Computed values

When VO2 (P42/mnm) at ambient pressure is measured, the volume is 9.77 Å³/atom (diffraction). Calculations on rutile VO2 [P42/mnm] (at 6 GPa) with DFT (PBEsol) yield a mean atomic volume of 9.5 Å^3/atom.
Calculations on FeCoPtNi [P4mm] with EAM (force field) yield a B_0 of 214 GPa.
Calculations on TaW2Mo2C5 [P3m1] (at 4.5 GPa) with PW91 yield a density of states within about 0.2 eV of the Fermi energy of 0.282 states/eV per atom.
Calculations on Ge2SiN4 [P2_1/m] with DFT (LDA) yield a computed E_g of 3.47 eV.
Calculations on BaHfS3 (barium hafnium sulfide) [P3m1] with DFT (PBE) yield a CBM effective mass of 0.91 m_0.
With DFT (LDA), we obtain for TiNbC2 [R-3m] a density of states within about 0.4 eV of the Fermi energy of 0.325 states/eV per atom.
Measurements on unstrained CdSe (P63mc) find a volume of 28.05 Å³/atom (diffraction). With PBEsol+D3(BJ), we obtain for wurtzite cadmium selenide (+3% uniaxial strain parallel to [0001]) a mean atomic volume of 27.4 Å^3/atom.
With SevenNet-0 (machine-learned potential), we obtain for HfTiGe2Si2 [C2] (-0.8% uniaxial strain parallel to [001]) a mean atomic volume of 16.0 Å^3/atom.
With DFT (r2SCAN), we obtain for CsScMo2O8 (cesium scandium molybdate) [P-3m1] (remark: doubtful) a hole conductivity effective mass (directional harmonic mean) of 3.497 m_0.
As measured, unstrained NaCrSe2 (R-3m) has a volume of 20.34 Å³/atom (4 K, diffraction). With PW91, we obtain for NaCrSe2 [R-3m] (+2% biaxial strain parallel to (0001)) a mean atomic volume of 21.9 Å^3/atom.
When Sb (Pm-3m) is measured, the volume is 31.55 Å³/atom (diffraction). Calculations on simple cubic antimony with DFT (r2SCAN) yield a mean atomic volume of 29.4 Å^3/atom.
Calculations on a two-dimensional (2D) nanosheet of InSe (indium monoselenide) (+3% in-plane biaxial strain) with DFT (r2SCAN) yield an ionization potential of 5.68 eV.